Calculated properties

[hybrid DFT (HSE06)] CsKTe [#129]: computed direct gap Eg,dir = 2.735 eV
[r2SCAN+SOC] Ta6C5 [#12], -2% biaxial strain in the (001) plane: average volume per atom = 11.7 Å3/atom
[vdW-DF3-opt2] PbSi3CGe3 [#25], +1.2% biaxial strain in the (100) plane: average volume per atom = 20.9 Å3/atom
[DFT (PBEsol)] ScAlSi [#139]: bulk modulus B0 = 102 GPa
[TM] HfCu2 [#191]: ΔHf = -0.12 eV atom⁻¹
[MACE-MPA-0 (machine-learned potential)] CuSO4 [#82] (remark: doubtful: it relaxed to a cell whose proportions differ from the given one's by over 8%; without LO-TO splitting): highest Γ-point phonon frequency = 942 1/cm [measured: CuSO4 (Pnma): highest zone-centre phonon = 1195 cm⁻¹ (powder, Raman)]
[DFT (PBEsol)] Cd3ZnTe2S2 [#25]: hole conductivity effective mass (directional harmonic mean) = 0.166 m₀, G_VRH = 17.30 GPa, E_Hill = 46.72 GPa, frequency of the highest optical mode at Γ in the computed cell = 276.5 1/cm, alloy formation enthalpy from the Pmm2 parent compounds Cd3ZnS4 and Cd3ZnTe4 = 39.26 meV atom⁻¹, Hill-averaged Poisson ratio = 0.351
[v2-sregTM] TaNi2Al [#225], -0.5% biaxial strain in the (001) plane: DOS within ~0.2 eV of EF = 0.570 states/eV per atom, avg. Fermi velocity vF = 3.621 10⁵ m/s
[PET-OMat-S (machine-learned potential)] BaS2 [I4/mcm]: average volume per atom = 28.3 Å3/atom [measured: BaS2 (C2/c): volume = 29.04 Å³/atom (diffraction)]
[DD-r2SCANH] BaMg2O3 [#71]: computed bandgap = 6.05 eV
[DFT (LDA)] Nb2Ru [#164]: DOS within ~0.2 eV of EF = 0.498 states/eV per atom
[DFT (LDA)] NiAs-type TiS, -2.4% biaxial strain in the (10-10) plane, other dimensions held: softest optical mode frequency at q = 0 (negative if unstable) = 284.9 1/cm
[r2SCAN0] Ca4S3Se [#123]: computed direct gap Eg,dir = 4.208 eV
[DFT (r2SCAN)] LaZnCu4 [#216]: electron-phonon coupling parameter = 0.496, average distance an electron travels between collisions at 300 K = 4.212 nm
[DFT (r2SCAN)] SnPbSSe [#8]: average distance from Pb to its 6 nearest neighbors = 3.039 Å, average distance from Sn to its 6 nearest neighbors = 3.021 Å
[rVV10] ZrMoS4 [Pmmn], +3.6% uniaxial strain along [100]: average volume per atom = 20.7 Å3/atom
[GFN1-xTB (tight binding)] In2Al2P3As [#115], +3% uniaxial strain along [110], other dimensions held: softest optical mode frequency at q = 0 (negative if unstable) = 37.53 1/cm
[hybrid DFT (HSE06)] Cd5ZnSe2Te4 [P3m1]: computed direct gap Eg,dir = 1.149 eV, hole conductivity effective mass (directional harmonic mean) = 0.277 m₀
[MACE-MPA-0 (machine-learned potential)] Ga3AlPAs3 [R3m], at 2 GPa: average volume per atom = 22.3 Å3/atom
[DFT (r2SCAN)] W2V2Si3Ge [#6], on the lattice of W2Ti2Si3Ge: mean NN distance = 2.568 Å, V-site bond length averaged over the 12 nearest neighbours = 2.786 Å
[DFT (LDA)] KZrF5 [Immm]: softest optical mode frequency at q = 0 (negative if unstable) = -48.48 1/cm
[DFT (r2SCAN)] Pb3Ge7 [#160], on the lattice of Sn3Ge7: DOS within ~0.2 eV of EF = 0.182 states/eV per atom
[hybrid DFT (HSE06)] Nb2Ti2C3 [R3m]: computed bandgap = 0.00 eV
[EAM (force field)] Co3Ag2Al [#12]: G_VRH = 42.89 GPa, E_Hill = 116.8 GPa, Hill-averaged Poisson ratio = 0.361, longitudinal wave velocity of the polycrystalline aggregate = 4.910 km s⁻¹, vt (polycrystal) = 2.287 km s⁻¹, elastic Debye temperature θD = 316.9 K
[PET-MAD-S 1.6 (machine-learned potential)] NbWB [#63] (remark: without LO-TO splitting): highest Γ-point phonon frequency = 592 1/cm
[HISS] CoAuSn4 [P4/mmm]: computed bandgap = 0.00 eV
[SG4] MgZnSe2 [#166] (remark: doubtful): hole conductivity effective mass (directional harmonic mean) = 0.519 m₀
[PET-MAD-S 1.6 (machine-learned potential)] Cd2Hg2S3Se [#25]: ΔHf = -0.52 eV atom⁻¹
[hybrid DFT (HSE06)] ScTiAu2 [P4/mmm]: magnetic moment = 0.41 μB/atom
[DFT (PBEsol)] BeHg3S4 [#215] (remark: without LO-TO splitting): highest Γ-point phonon frequency = 481 1/cm
[DFT (PBEsol)] Nb2Se3 [#11]: bulk modulus B0 = 89 GPa
[PET-OMat-S (machine-learned potential)] AgAuSn8 [#21] (remark: without LO-TO splitting): highest Γ-point phonon frequency = 132 1/cm